DFT results

Task: estimate the r2SCAN result for HfV intermetallic [Pm-3m, #221] (spins up-up-down-down).
Answer: total magnetic moment per atom 0.00 μ_B/atom

Q: What does vdW-DF-C09 give for CoPdAu2In [P3m1] (+2% uniaxial strain along [0001])?
A: The total magnetic moment per atom is 0.00 μ_B/atom.

In the lab, MnRhCoSn (F-43m) shows a saturation moment per atom of 1.208 μB (5 K, SQUID magnetometry).
Task: estimate the LDA result for quaternary Heusler MnRhCoSn.
Answer: total magnetic moment per atom 1.24 μ_B/atom

Q: What does AM05 give for MnFe2Pt2Ni5 [P4mm] (-3.6% uniaxial strain along [001])?
A: The total magnetic moment per atom is 1.20 μ_B/atom.